DFT results

SevenNet-l3i5 (machine-learned potential) gives orthorhombic BaSr3Sn4O12 (Pmm2, No. 25) a maximum phonon frequency at Γ (simulation cell) of 691.2 cm^-1 and a mixing enthalpy with respect to Imma SrSnO3 and Imma BaSnO3 of 8.118 meV/atom.
PBEsol predicts that an orthorhombic FeCoB(1 1 0) slab (Fmmm, No. 69) (3.6 Å thick) has a surface energy σ of 2.98 J m-2.
vdW-DF-C09 predicts that the (100) surface of MnP-type NiSi (Pnma) (7.8 Å film) (remark: doubtful) has a density of states N(E) averaged over approximately E_F ± 0.2 eV of 0.546 states/eV per atom.
HSE06@PBE predicts that a 2D slab of rhombohedral Ga2TeSe (R3m, No. 160) (thickness 1 layer) has a theoretical E_g^dir of 1.988 eV. Measurements on GaTe0.5Se0.5 (alloy, monoclinic, C2/m) find a band gap of 1.8 eV (nanostructure, photoluminescence).
PBEsol predicts that O at the N position in tetragonal Zr2N (P4_2/mnm, No. 136) (on 1 of 8 sublattice sites) has a cell parameter a of 5.369 angstrom, a c of 3.272 angstrom, an average distance from the impurity site to the 6 nearest atoms of 2.268 angstrom and a lattice volume change on a per-atom basis of -0.150 %.
HSE06@PBE predicts that the (110) surface of NaAlAsI (Fmmm) (8.8 Å film) has a theoretical E_g^dir of 1.280 eV.
HSE06@PBE gives a trigonal MgZnO2(11-20) slab (P3m1, No. 156) (6.6 Å thick) a VBM depth below vacuum of 7.28 eV.
PBE gives a monoclinic NiCu2(1 0 0) slab (C2/m, No. 12) (15.2 Å thick) an average nearest-neighbor distance of 2.478 angstrom, a film thickness (nucleus to nucleus) of 13.87 angstrom and a min. internuclear distance of 2.399 angstrom.
PET-MAD-S 1.6 (machine-learned potential) predicts that Ti6MoWC2N2 (C2) has a compression modulus of 200 GPa.
RPBE gives a monoclinic WMoSi4(1 0 0) slab (C2/m, No. 12) (11.7 Å thick) (remark: doubtful: it includes the strain energy of another functional's geometry) a surface energy σ of 2.41 J m-2.
PBE predicts that monoclinic CoAl6 (C2/m, No. 12) has a softest optical mode frequency at q = 0 (negative if unstable) of 20.98 cm^-1.
PBE gives orthorhombic IrRuO4 (Cmmm, No. 65) a ΔE_f of -0.94 eV/atom.
PBEsol gives a rhombohedral B2NP(11-20) slab (R3m, No. 160) (7.2 Å thick) a conduction band minimum below the vacuum level of 4.89 eV.
r²SCAN+rVV10 gives the neutral Sr vacancy in orthorhombic SrIrO3 (Cmcm, No. 63) (30-atom simulation cell, with respect to the elemental phases) (remark: doubtful: it includes the strain energy of another functional's geometry) a formation energy E_f of 6.66 eV.
PET-OMAD-S (machine-learned potential) gives tetragonal VTiTaC3 (I4mm, No. 107) a mean atomic volume of 9.9 Å³ per atom.
rev-vdW-DF2 gives a 2D slab of 2H graphite (carbon) (2-layer) an average nearest-neighbor distance of 1.425 angstrom, a thickness excluding van der Waals radii of 3.364 angstrom and an average spacing between neighboring layers of 3.364 angstrom.
LDA gives a rhombohedral BeGeAs2(11-20) slab (R3m, No. 160) (3.8 Å thick) a surface energy σ of 0.85 J m-2.
LDA predicts that the (110) surface of Ti2AgIn (P4mm) (4.6 Å film) has an average nearest-neighbor distance of 2.602 angstrom, a film thickness (nucleus to nucleus) of 3.307 angstrom and a min. internuclear distance of 2.472 angstrom.
PET-OMat-S (machine-learned potential) gives wurtzite AlP (P63mc) a ΔE_f of -0.63 eV/atom. Measurements on AlP (F-43m) find a formation enthalpy of -39.3 kcal/mol (298 K).
r²SCAN+D3(BJ) gives the (11-20) surface of ilmenite-type MgSnO3 (R-3) (5.2 Å film) (remark: doubtful: it includes the strain energy of another functional's geometry) a surface energy σ of 1.77 J m-2.
r2SCAN gives trigonal CoPtNi (P3m1, No. 156) a density of states N(E) averaged over approximately E_F ± 0.2 eV of 1.015 states/eV per atom, an average Fermi velocity of 3.696 10⁵ m/s, a near-E_F spin polarization of -68.41 % and a highest spin moment of any atom of 2.103 μB.
optB86b-vdW predicts that a 2D slab of GST124 (GeSb2Te4) (remark: doubtful) has a VBM depth below vacuum of 4.64 eV.
PBE gives an orthorhombic Cd3SSeTe(0 1 0) slab (Imm2, No. 44) (4.4 Å thick) a conduction band minimum below the vacuum level of 3.78 eV.
MACE-MPA-0 (machine-learned potential) gives an orthorhombic PtPdGeSi(0 1 0) slab (Pmc2_1, No. 26) (6.2 Å thick) a surface energy σ of 1.49 J m-2.